compound  symmetry  case  theory  result  measured
cubic RuTe$_2$  -  +3% biaxial strain in the (001) plane  PET-OMat-S (machine-learned potential)  lowest optical-branch frequency at the BZ center (negative for an imaginary mode) 87.02 1/cm  -
ZrO2  P42/nmc  +1.5% biaxial strain in the (110) plane  DFT (PBE)  lowest optical-branch frequency at the BZ center (negative for an imaginary mode) 45.24 1/cm; mean high-frequency relative permittivity 5.453; orientationally averaged refractive index in the long-wavelength limit 2.335  ZrO2 (tetragonal, P42/nmc): refractive index = 2.05 (film, visible region, approximate); unstrained ZrO2 (tetragonal, P42/nmc): electronic permittivity = 4.9 (orientation average)
GaAlP$_2$  P3m1  at 2 GPa  GFN1-xTB (tight binding)  lowest optical-branch frequency at the BZ center (negative for an imaginary mode) 62.32 1/cm  -
TiO$_2$-II  Pbcn  +1.6% uniaxial strain along [001], other dimensions held  DFT (PBE)  lowest optical-branch frequency at the BZ center (negative for an imaginary mode) 116.6 1/cm  -
rhombohedral BaTiO3  R3m  -  DFT (PBEsol)  lowest optical-branch frequency at the BZ center (negative for an imaginary mode) 163.4 1/cm; mean high-frequency relative permittivity 6.089; orientationally averaged refractive index in the long-wavelength limit 2.468; refractive index difference n$_e$ − n$_o$ -0.083  BaTiO3 (P4mm): refractive index = 2.4 (average index), size of the birefringence = 0.064 (single crystal, at 600 nm); BaTiO3 (tetragonal perovskite, P4mm): electronic permittivity = 5.3 (single crystal, ellipsometry)
WTiS3Se  P3m1  -  GFN1-xTB (tight binding)  lowest optical-branch frequency at the BZ center (negative for an imaginary mode) 18.04 1/cm  -
WAl  P$\bar{6}$m2  -  PET-OMat-S (machine-learned potential)  lowest optical-branch frequency at the BZ center (negative for an imaginary mode) 180.7 1/cm  -
Sr2HfTiO6  P4/m  -  DFT (PBE)  lowest optical-branch frequency at the BZ center (negative for an imaginary mode) -264.7 1/cm  -